Simulation summary

formula & symmetry & case & observed & theory & remark & result \\
\hline
L10 PtFe & P4/mmm, tetragonal & - & volume 13.70 Å³/atom (diffraction) & PBEsol & not the ground state & cell volume per atom 13 Å³/atom \\
C26H8Br2F14N2O4 & P-1 & - & - & OFR2 & doubtful & conduction-band effective mass 3.91 m₀ \\
Pb5HgSeTe5 & P3m1 & - & - & HSE06 & - & theoretical VBM–CBM gap 1.0 eV \\
MnFe$_{8}$Ru$_{3}$Pd$_{4}$ & P4mm, tetragonal & - & - & PBEsol+SOC & doubtful & net magnetic moment μ 0.9 Bohr magnetons per atom \\
ScPb2TaO6 & P21/c & - & - & HSE06 & - & ρ$_{calc}$ 9.188 g/cm³; ⟨d$_{NN}$⟩ 2.115 Å; a-axis length 5.753 Å; b 5.728 Å; unit-cell parameter c 9.901 Å; cell angle beta (conventional cell) 125.3 deg \\
chromium diboride & R$\bar{3}$m, rhombohedral & - & CrB2 (P6/mmm): formation enthalpy -30 kcal/mol (298 K) & LDA & - & formation energy -0.5 eV atom⁻¹ \\
Mn$_{5}$P$_{3}$ & I4/mcm, tetragonal & - & - & PBEsol+DMFT & - & max. long-lived d moment (PM state) 2.426 μB; instantaneous d-shell moment (maximum over sites) 2.933 μB \\
Li$_{8}$SnGeO$_{8}$ & Amm2, orthorhombic & - & - & G0W0+BSE & - & lowest direct exciton binding energy 1.315 eV; first bright exciton energy E$_{X}$ 4.858 eV; BSE refractive index at 589 nm 1.739 \\
Mn$_{3}$AlTe$_{6}$ & Pm, monoclinic & at 3 GPa & - & PBEsol & - & a-axis length 6.719 Å; b 3.874 Å; unit-cell parameter c 9.313 Å; ρ$_{calc}$ 6.703 g/cm³; ⟨d$_{NN}$⟩ 2.618 Å; shortest bond length from Te to its first coordination sphere 2.543 Å \\
Zn$_{5}$Ir$_{6}$Al & Immm, orthorhombic & -1% uniaxial strain along [100] & - & HSE06 & - & near-Fermi-level density of states (DOS, window half-width ≈ 0.4 eV) 0.369 states/eV per atom; strain energy 1.356 meV per atom; σ (uniaxial, tension positive) -3.066 GPa \\
Ir$_{3}$Fe & Cmcm, orthorhombic & -1% biaxial strain in the (001) plane & - & PBEsol+DMFT & - & max. long-lived d moment (PM state) 0.905 μB; instantaneous d-shell moment (maximum over sites) 2.062 μB; quasiparticle mass enhancement 1.446 \\
TiSn$_{3}$S$_{7}$Se & R3m, rhombohedral & +2% uniaxial strain along [0001], other dimensions held & - & evGW@r2SCAN & - & theoretical lowest direct bandgap 1.791 eV \\
Cd$_{2}$Zn$_{8}$Se$_{3}$STe$_{6}$ & Pm, monoclinic & - & - & SCAN0 & - & theoretical VBM–CBM gap 1.8 eV \\
cesium monouranate & I4/mmm, tetragonal & - & - & GAM & without LO-TO splitting & highest phonon wavenumber at q = 0 (without LO–TO splitting) 658 cm-1 \\
YSiGe & P6$_{3}$/mmc, hexagonal & - & - & OFR2 & doubtful: it includes the strain energy of another functional's geometry & formation energy -0.5 eV atom⁻¹ \\
C$_{3}$H$_{9}$In & P4$_{2}$/n, tetragonal & at 4.5 GPa & - & mTASK & - & conduction-band effective mass 1.44 m₀ \\
BST50 & P4/mmm, tetragonal & -0.8% biaxial strain in the (001) plane & - & r2SCAN & - & strain perpendicular to the (001) plane 0.545 % \\
YTaGa & P4/nmm, tetragonal & - & - & PET-MAD-S 1.6 (machine-learned potential) & - & lowest zone-center optical phonon frequency (negative if imaginary) 92.50 cm-1 \\
Zr$_{4}$PbC$_{2}$Se & P$\bar{6}$m2, hexagonal & on the lattice of Zr4SnC2Se & - & PBEsol & - & near-Fermi-level density of states (DOS, window half-width ≈ 0.2 eV) 0.353 states/eV per atom; polycrystalline shear modulus in the Voigt-Reuss-Hill approximation 96.25 GPa; Hill-averaged Young's modulus 238.6 GPa; elastic stiffness c11 266.2 GPa; elastic stiffness c12 78.23 GPa; elastic stiffness c13 103.0 GPa \\
PbAg$_{2}$AlSe$_{4}$ & I222, orthorhombic & - & - & PBEsol & - & formation energy -0.4 eV atom⁻¹ \\
Zr$_{4}$V$_{5}$ & I4/mmm, tetragonal & on the lattice of Ta4V5 & - & r2SCAN & - & ⟨d$_{NN}$⟩ 2.592 Å; ⟨d⟩ from the Zr site to its 14 NNs 2.938 Å \\
LaCoGe & P4/nmm, tetragonal & -1.5% biaxial strain in the (001) plane & - & r2SCAN & doubtful: it relaxed to a cell whose proportions differ from the given one's by over 8% & net magnetic moment μ 0.4 Bohr magnetons per atom \\
In$_{3}$Al$_{2}$P$_{5}$ & R3m, rhombohedral & - & In3Al2P5 (alloy, P63mc): band gap 2.23 eV (nanostructure, 300 K, photoluminescence) & GW (G₀W₀@PBEsol) & - & theoretical lowest direct bandgap 1.818 eV \\
BaAu$_{2}$SiS$_{3}$Se & P1, triclinic & on the lattice of BaAg2SiS3Se & - & r2SCAN & - & theoretical lowest direct bandgap 0.955 eV \\
Sc$_{2}$Au & I4/mmm, tetragonal & - & - & PET-OMat-S (machine-learned potential) & - & elastic stiffness c44 46.26 GPa; isotropic Poisson ratio (VRH) 0.340; longitudinal wave speed c$_{L}$ in a polycrystal 3.755 km s⁻¹; v$_{t}$ (polycrystal) 1.850 km s⁻¹; Debye temperature from elastic wave velocities 222.2 K \\
zinc-blende CdS & F-43m & +2.25% shear strain between [110] and [001] & - & PET-OMAD-S (machine-learned potential) & - & strain energy 0.985 meV per atom; τ 0.564 GPa \\
WRu$_{2}$Pt & Amm2, orthorhombic & - & - & PET-MAD-S 1.6 (machine-learned potential) & - & B$_{0}$ 281 GPa \\
α-PbO & P4/nmm & +2% uniaxial strain along [110], other dimensions held & unstrained PbO (P4/nmm): smallest direct gap 2.84 eV (300 K, optical absorption) & HSE06 & - & theoretical lowest direct bandgap 3.174 eV \\
WSBr$_{2}$I$_{2}$ & P1, triclinic & - & - & LDA & - & conduction-band effective mass 1.40 m₀ \\
Ba$_{2}$SrCaSe$_{3}$S & P1, triclinic & - & - & optB88-vdW & doubtful: it includes the strain energy of another functional's geometry & formation energy -2.2 eV atom⁻¹ \\
monoclinic Cs₈SeSTe₂ & P2/m & - & - & HSE06 & - & cell volume per atom 54 Å³/atom \\
Pt$_{16}$ZrBi & C2/m, monoclinic & - & - & HSE06 & - & near-Fermi-level density of states (DOS, window half-width ≈ 0.4 eV) 0.696 states/eV per atom \\